{"compound": "ZrGe2 (zirconium digermanide)", "space_group": "Cmcm", "system": "+3.6% uniaxial strain along [100], other dimensions held", "method": "DFT-PBE", "electronic DOS in a window of about ±0.2 eV centered on the Fermi energy [states/eV per atom]": 0.269}
{"compound": "Ba2TiRuO6", "space_group": "P4/mmm", "method": "DFT-PBE", "electronic DOS in a window of about ±0.2 eV centered on the Fermi energy [states/eV per atom]": 0.382, "spin polarization near the Fermi level [%]": 18.35}
{"compound": "Si2SeCTe5", "space_group": "P3m1", "system": "at 4 GPa", "method": "DFT-r2SCAN", "remark": "doubtful: the cell's symmetry or starting geometry may have kept it from a lower structure", "electronic DOS in a window of about ±0.2 eV centered on the Fermi energy [states/eV per atom]": 0.526}
{"compound": "BaSrNiSbO6", "space_group": "F-43m", "method": "DFT-PBE", "remark": "doubtful", "electronic DOS in a window of about ±0.2 eV centered on the Fermi energy [states/eV per atom]": 0.157}
{"compound": "rock-salt TiN", "space_group": "Fm-3m", "method": "DFT-PBEsol", "electronic DOS in a window of about ±0.2 eV centered on the Fermi energy [states/eV per atom]": 0.390, "mean Fermi velocity ⟨vF⟩ [10⁵ m/s]": 7.528}
{"compound": "WReSe4", "space_group": "P-6m2", "method": "DFT-r2SCAN", "electronic DOS in a window of about ±0.2 eV centered on the Fermi energy [states/eV per atom]": 0.548}
{"compound": "AgCuNiBi", "space_group": "F-43m", "system": "on the lattice of AgCuNiSn", "method": "WC", "electronic DOS in a window of about ±0.2 eV centered on the Fermi energy [states/eV per atom]": 0.341, "mean Fermi velocity ⟨vF⟩ [10⁵ m/s]": 6.407, "maximum spin magnetic moment on a single atom [μB]": 0.000}
{"compound": "A15 Nb3Ga", "space_group": "Pm-3n", "method": "PW91", "electronic DOS in a window of about ±0.2 eV centered on the Fermi energy [states/eV per atom]": 1.555}
{"compound": "RuSi2", "space_group": "Fm-3m", "system": "on the lattice of CoSi2", "method": "PBEsol+SOC", "electronic DOS in a window of about ±0.2 eV centered on the Fermi energy [states/eV per atom]": 0.578, "mean Fermi velocity ⟨vF⟩ [10⁵ m/s]": 6.536}
{"compound": "Ta2MoVC4", "space_group": "C2/m", "system": "+2% biaxial strain in the (001) plane", "method": "PW91", "electronic DOS in a window of about ±0.2 eV centered on the Fermi energy [states/eV per atom]": 0.424}
{"compound": "Fe3NiP4", "space_group": "Pm", "system": "+3% uniaxial strain along [100], other dimensions held", "method": "revTPSS", "electronic DOS in a window of about ±0.2 eV centered on the Fermi energy [states/eV per atom]": 0.401, "total energy per atom referenced to zero strain [meV atom⁻¹]": 13.03, "σ (uniaxial, tension positive) [GPa]": 12.09}
{"compound": "NiI2 (nickel(II) iodide)", "space_group": "R-3m", "system": "at 3 GPa", "method": "DFT (LDA)", "electronic DOS in a window of about ±0.2 eV centered on the Fermi energy [states/eV per atom]": 0.910, "mean Fermi velocity ⟨vF⟩ [10⁵ m/s]": 3.050, "spin polarization near the Fermi level [%]": 6.44, "maximum spin magnetic moment on a single atom [μB]": 0.850, "measured": "NiI2 (R-3m) at ambient pressure: ordered moment = 1.6 μB (for Ni, at 4.2 K)"}
{"compound": "rock-salt silicon carbide", "space_group": "Fm-3m", "system": "+3.6% uniaxial strain along [111]", "method": "revPBE", "electronic DOS in a window of about ±0.2 eV centered on the Fermi energy [states/eV per atom]": 0.160, "mean Fermi velocity ⟨vF⟩ [10⁵ m/s]": 5.847}
{"compound": "Ni4AuCuSn2", "space_group": "R-3m", "system": "+3% biaxial strain in the (0001) plane", "method": "DFT-PBEsol", "electronic DOS in a window of about ±0.2 eV centered on the Fermi energy [states/eV per atom]": 0.540, "total energy per atom referenced to zero strain [meV atom⁻¹]": 22.02, "average in-plane stress (σxx + σyy)/2 (tensile > 0) [GPa]": 8.453}
{"compound": "NbN (niobium nitride)", "space_group": "Fm-3m", "method": "DFT-PBEsol", "remark": "doubtful", "electronic DOS in a window of about ±0.2 eV centered on the Fermi energy [states/eV per atom]": 0.431}
{"compound": "CdGeO2Br2", "space_group": "Pmm2", "method": "PBE+D3(BJ)", "remark": "doubtful", "electronic DOS in a window of about ±0.2 eV centered on the Fermi energy [states/eV per atom]": 0.045}